Simulation summary

Ge4SSeTe2 [P1]; DFT (LDA); volume 23 Å³ per atom
ordered AgI0.75Cl0.25 [Pm-3m]; DFT (PBE); elastic constant C44 8.92 GPa; Poisson's ratio (Hill average) 0.373; longitudinal speed of sound in a polycrystal 2.804 km/s; transverse speed of sound in a polycrystal 1.263 km/s; elastic Debye temperature 140.2 K
wurtzite MgO [P6_3mc], using the ZnO cell parameters; BLYP+D3(BJ) (remark: without LO-TO splitting); top optical phonon 545 cm⁻¹ [experiment: unstrained MgO (rocksalt, Fm-3m): highest zone-centre phonon = 401 cm⁻¹ (powder, IR absorption)]
VW2N3 [R32], +2.4% biaxial strain in the (0001) plane, other dimensions held; DFT (LDA); mean distance to the nearest neighbour 2.141 Å; shortest distance from V to its first shell of neighbours 2.134 Å; longest distance from V to its first shell of neighbours 2.148 Å
BaPbZr2O6 [Amm2], +2.4% biaxial strain in the (001) plane; DFT (PBEsol); longest distance from O to its first shell of neighbours 2.209 Å; strain normal to the (001) plane -1.648 %
Li5NCl2 [R-3m], uniaxial strain ε = +0.75% along [1-100]; r²SCAN+D3(BJ)-ATM; calculated smallest direct gap 2.743 eV
NbMo [Cmmm], +0.75% shear strain between [010] and [100]; DFT (PBE); density of states within about 0.2 eV of the Fermi level 0.638 states/eV per atom; mean Fermi velocity 7.515 10⁵ m/s; energy relative to the unstrained cell 0.142 meV/atom; shear stress 0.370 GPa
Fe2Ni4GeSi [P4/mmm], +2% biaxial strain in the (001) plane, other dimensions held; DFT (LDA); density of states within about 0.2 eV of the Fermi level 1.251 states/eV per atom; spin polarisation near the Fermi level -57.54 %; largest spin moment on one atom 2.234 μB; energy relative to the unstrained cell 11.96 meV/atom; mean in-plane stress, positive in tension 8.290 GPa